Simulation summary

* C10H16N2S2 [P-1], under 1 GPa: DFT-LDA hole mass (harmonic mean over directions) 1.468 m_e
* Co4Ga2MgTa [P4/mmm]: DFT (PBEsol) density of states within about 0.2 eV of the Fermi level 0.620 states/eV per atom, spin polarisation near the Fermi level 47.58 %, largest spin moment on one atom 0.311 μB
* FeSnY3 [Pm-3m]: PET-OMat-S (machine-learned potential) volume 26.7 Å³ per atom
* ScTl5Zr4 [P4/mmm]: PET-OMat-S (machine-learned potential) (remark: without LO-TO splitting) highest zone-center phonon 169 cm⁻¹
* O3SnZn [R32]: DFT (PBEsol) elastic Debye temperature 428.6 K
* Zn3STe2 [P3m1], +1% uniaxial strain along [1-100]: GLLB-SC hole mass (harmonic mean over directions) 0.295 m_e
* AuPbBi [P3m1]: HSE06 hybrid DFT computed band gap 0.00 eV
* CoCuMoRh [F-43m]: PBEsol+DMFT (remark: not the ground state) largest lasting moment of a d shell in the paramagnet 0.705 μB, largest instantaneous moment of a d shell 1.785 μB, mass enhancement of the quasiparticles 1.749
* AlB5N4P2 [P-6m2]: r2SCAN+rVV10 computed smallest direct gap 1.253 eV
* CrFeIr2 [Pmmm], +2% equibiaxial strain in (001): HISS density of states within about 0.2 eV of the Fermi level 0.466 states/eV per atom, spin polarisation near the Fermi level -5.60 %
* Ba2SnZn2 [C2/c]: r2SCAN+rVV10 density of states within about 0.2 eV of the Fermi level 0.599 states/eV per atom
* T′-La2CuO4 [I4/mmm], +1.8% shear strain between [001] and [110]: r2SCAN meta-GGA reflectance at 589 nm 7.603 %, refractive index at 589 nm 1.715, extinction coefficient at 589 nm 0.231, refractive index at 193 nm 2.390, extinction coefficient at 193 nm 1.000
* AuF5Ga [P4/n]: rVV10 (remark: doubtful: the cell is unstable against strain in DFT) elastic constant C11 9.20 GPa, elastic constant C12 28.87 GPa, elastic constant C13 9.33 GPa, elastic constant C33 151.7 GPa, elastic constant C44 6.11 GPa
* MgO5Sr4 [I4/m]: B1WC volume 15.3 Å³ per atom
* Br2CuH4O4Pb2 [P4mm]: HSE06 hybrid DFT onset of strong absorption (10 per μm) 5.913 eV, reflectance at 589 nm 9.412 %, refractive index at 589 nm 1.885, extinction coefficient at 589 nm 0.000, refractive index at 193 nm 2.393, extinction coefficient at 193 nm 0.150
* ordered Sn0.1Ge0.1Si0.8 [Imm2]: r2SCAN meta-GGA formation energy 0.07 eV per atom
* NbPd3Ta [P4mm]: PET-OMat-S (machine-learned potential) (remark: without LO-TO splitting) highest zone-center phonon 206 cm⁻¹
* A15 V3Pt [Pm-3n], at 3 GPa: r2SCAN meta-GGA volume 13.6 Å³ per atom; vs expt.: V3Pt (Pm-3n) at ambient pressure: volume 13.89 Å³/atom (diffraction)
* BaCoO8SSe [Cm], parallel spins: DFT (PBEsol) magnetic moment 0.25 μB per atom
* Cd4S2SeTe [I-42m]: DFT (PBEsol) electron effective mass 0.07 electron masses
* Sc2Te3 [R-3c]: DFT (PBEsol) volume 29.2 Å³ per atom; vs expt.: Sc2Te3 (Fddd): volume 29.41 Å³/atom (298 K, diffraction)
* D022 Pt3V: OFR2 formation energy -0.48 eV per atom; vs expt.: formation enthalpy -110 kJ/mol (direct synthesis calorimetry at 1473 K)
* Co2Ni [Fd-3m]: BEEF-vdW volume 11.7 Å³ per atom
* BRh [P63/mmc]: r2SCAN meta-GGA computed band gap 0.00 eV